Compound; Symmetry; Case; Theory; Remark; Result; experiment
(1 0 1)-oriented ZrTiAg surface; P4/nmm; 9.7 Å film; DFT (PBEsol); -; E_surf 1.94 J m⁻²; -
(1 1 0)-oriented Ba₅AgZn₄ surface; P4/mmm; 5.7 Å film; DFT (r2SCAN); -; electron work function 2.38 eV; -
Sr₂SnO₄; P4₂/ncm; Sn-site Pb (Pb(Sn)), 1 in 4; DFT (PBEsol); -; substitutional energy 2.88 eV; -
(0 0 1)-oriented AgCuAl surface; P2₁/m; 8.2 Å film; DFT (r2SCAN); -; density of states N(E) averaged over approximately EF ± 0.2 eV 0.272 states/eV per atom; -
Te₂Se; R3m; neutral Te monovacancy (V(Te)) (6-fold site), 48-atom cell; HSE06+D3(BJ); -; "calculated largest Eg near the Fermi energy 1.022 eV; calculated energy gap between occupied and unoccupied states 1.022 eV"; -
HfTi3C3N; R3m; Na substituting for Hf, 1 in 4; DFT (r2SCAN); -; density of states N(E) averaged over approximately EF ± 0.4 eV 0.160 states/eV per atom; -
PdPtSi; P4/nmm; -; SOGGA; -; calculated energy band gap 0.00 eV; -
(101̄0)-oriented Y₄Zn₃Al surface; R3̄m; 7.2 Å film; DFT (LDA); doubtful: it includes the strain energy of another functional's geometry; E_surf 1.56 J m⁻²; -
NbMo₃C₂N₂; P6̄m2; neutral N monovacancy (V(N)), 32-atom cell, from the pure elements; DFT (LDA); doubtful: it includes the strain energy of another functional's geometry; formation enthalpy 3.84 eV; -
Y₂VIr₃; R3̄m; -; DFT (r2SCAN); -; V/N 17.8 A^3/atom; -
(1 0 0)-oriented BaZn₂Sb₂ surface; P4/nmm; 12.6 Å film; DFT (PBEsol); doubtful; density of states N(E) averaged over approximately EF ± 0.2 eV 0.380 states/eV per atom; -
CoPd₅As; P4/mmm; -; DFT (PBEsol); -; "cell parameter a 3.892 Å; lattice parameter c 6.849 Å"; -
SnSi₃C₂Ge₂; P3m1; -; DFT (PBEsol); -; "cell parameter a 3.594 Å; lattice parameter c 12.05 Å"; -
GaAl₂As₃; Cmc2₁; -; r2SCAN0; -; "calculated largest Eg near the Fermi energy 2.914 eV; calculated energy gap between occupied and unoccupied states 2.914 eV"; -
(1 0 0)-oriented perovskite CdSnO₃ surface; -; 8.4 Å film; r2SCAN+D3(BJ)-ATM; -; calculated energy band gap 1.46 eV; bulk CdSnO3 (Pnma): optical gap = 3.0 eV (at an unstated temperature)
Pb₂CdSn₂S₅; R3̄m; -; r2SCAN+rVV10+SOC; doubtful: it includes the strain energy of another functional's geometry; enthalpy of formation -0.58 eV atom⁻¹; -
KNaEuNbO₅; P4/nmm; -; hybrid DFT (HSE06); doubtful: it includes the strain energy of another functional's geometry; enthalpy of formation -2.60 eV atom⁻¹; -
VMoAs4; Cm; Sn substituting for As (next to 3 As, 2 Mo and 1 V), 1 in 24; DFT (r2SCAN); -; substitutional energy 0.79 eV; -
Ag₅InF₈; I4̄; neutral native F interstitial (Fᵢ), 28-atom cell, from the pure elements; DFT (r2SCAN); -; formation enthalpy -0.64 eV; -
La₂AgCu; Pmn2₁; -; DFT (PBEsol); without LO-TO splitting; highest phonon wavenumber at q = 0 (without LO–TO splitting) 142 cm⁻¹; -
Mg₄Cu₂Zn; R3̄m; -; r2SCAN+D3(BJ)-ATM; -; calculated energy band gap 0.00 eV; -
marrite (AgPbAsS₃); -; -; r2SCAN+rVV10; -; "calculated largest Eg near the Fermi energy 1.560 eV; calculated energy gap between occupied and unoccupied states 1.560 eV"; -
(112̄0)-oriented Ni₆In₂SnSb surface; P6̄m2; 6.2 Å film; DFT (PBEsol); -; E_surf 1.30 J m⁻²; -
ordered GaTe₀.₅S₀.₅; P3̄m1; two-dimensional structure, 1 layer; r2SCAN+D3(BJ); doubtful; IP 5.01 eV; -
Pd₁₃Ni₂; P1̄; neutral Pd monovacancy (V(Pd)) (site 4 of 7), 30-atom cell; r2SCAN+rVV10; -; "density of states N(E) averaged over approximately EF ± 0.4 eV 1.128 states/eV per atom; spin polarization near the Fermi level -36.25 %; total magnetic moment per cell 12.98 Bohr magnetons; maximum atom-resolved spin moment 1.267 Bohr magnetons"; -
(0001)-oriented MgCoO₃ surface; R3̄; 4.5 Å film; DFT (r2SCAN); -; "average nearest-neighbor distance ⟨dNN⟩ 1.862 Å; distance between the top and bottom atomic planes of the slab 3.020 Å; smallest interatomic separation 1.852 Å"; -
In₃GaSe₃S; Pmc2₁; two-dimensional structure, 1 layer; r2SCAN+D3(BJ); -; cleavage energy Ecl 0.26 J m⁻²; -
LaYO₃; R3̄; -; LAK; -; V/N 16.5 A^3/atom; -
Ba₂ZrSnO₆; I4/mmm; O-site S (S(O)), 1 in 18; hybrid DFT (HSE06); doubtful: it includes the strain energy of another functional's geometry; substitutional energy 3.78 eV; -
Bi₂Sb₂Se₃Te₃; P2/m; two-dimensional structure, 1 layer; rVV10; -; EA 5.08 eV; -
(112̄0)-oriented MgCd₃STe₃ surface; P3m1; 8.9 Å film; N12-SX; doubtful: it includes the strain energy of another functional's geometry; E_surf 0.15 J m⁻²; -
(101̄0)-oriented V₃Mo₂Cr₄ surface; P3̄m1; 3.6 Å film; MACE-MPA-0 (machine-learned potential); -; E_surf 2.90 J m⁻²; -